Simulation summary

HISS predicts that Mo5RuAgAl in Pmm2 has a calculated band gap of 0.00 eV. HSE03 gives tristrontium dibismuthide in P-3m1 a calculated band gap of 0.58 eV. mTASK gives TiAuIn2 in P4/mmm (-3.6% uniaxial deformation along [001]) a calculated band gap of 0.00 eV. HSE06 predicts that ordered Mg0.4Cd0.6O in I4/mmm (lattice fixed to that of Mg2Zn3O5) has a calculated band gap of 1.95 eV. r2SCAN predicts that Ti3TaN in Pm-3m has a calculated band gap of 0.00 eV. r2SCAN predicts that BaHOCl in P63mc (lattice fixed to that of BaHOBr) has a calculated band gap of 5.20 eV. r2SCAN gives SnSi2 in Imma (-1.5% biaxial strain in the (001) plane) a calculated band gap of 0.00 eV. r2SCAN+D3(BJ) gives In2O3 in C2/m (on the lattice of Sc2O3) a calculated band gap of 1.85 eV. Experiment gives unstrained In2O3 (Ia-3) a band gap of 2.6 eV (298 K, indirect). GW (G₀W₀@PBE) gives La2CuAsS5 in Ima2 a calculated band gap of 2.25 eV. HSEsol predicts that γ-indium monoselenide (-1% (0001) biaxial strain) has a calculated band gap of 1.23 eV. In the lab, unstrained InSe (γ, R3m) shows a band gap of 1.25 eV (single crystal, 298 K, PL peak energy, exfoliated multilayer flake about 20 nm thick, photoluminescence). HSE06 predicts that Sr2Au4ZnAgAl4 in C2/m (external pressure of 2 GPa) has a calculated band gap of 0.00 eV. HSE06 gives KF in Fm-3m a calculated band gap of 8.10 eV. In experiments on KF (Fm-3m), the band gap is 10.9 eV. r2SCAN+D4 gives strontium pyrophosphate in C2/m (+3.38% shear, axes [001] and [010]) a calculated band gap of 5.60 eV. HSE06 predicts that PtFe3 in R-3m has a calculated band gap of 0.00 eV. HSE06+D3(BJ) gives ZrSn2S2Se4 in C2/m (external pressure of 2 GPa) a calculated band gap of 0.69 eV. DD-RSH-CAM predicts that chalcostibite copper antimony disulfide (+1% strain along [001], no Poisson relaxation) has a calculated band gap of 1.69 eV. Experimentally, unstrained CuSbS2 (Pnma) has a band gap of 1.4 eV (powder, diffuse reflectance). HSE06 predicts that Ca2Zn3O5 in R3m has a calculated band gap of 2.90 eV. HSE06 gives LaAlPAs in R3m (lattice fixed to that of TlAlPAs) a calculated band gap of 1.59 eV. r2SCAN+SOC gives Ca2InGaP2 in P4mm (external pressure of 3 GPa) a calculated band gap of 0.00 eV. PBEsol gives Ca4AsBiO in I4mm a calculated band gap of 1.00 eV. HISS predicts that BeZn2Te3 in Cc has a calculated band gap of 3.11 eV. HSE06 gives Ga4B2As5Sb in P3m1 a calculated band gap of 0.37 eV. DD-r2SCANH gives CdMgZnSSe2 in Cc (-1.5% uniaxial deformation along [010]) a calculated band gap of 3.30 eV. HSE06 gives TiTa2Nb3N6 in P3m1 a calculated band gap of 0.00 eV.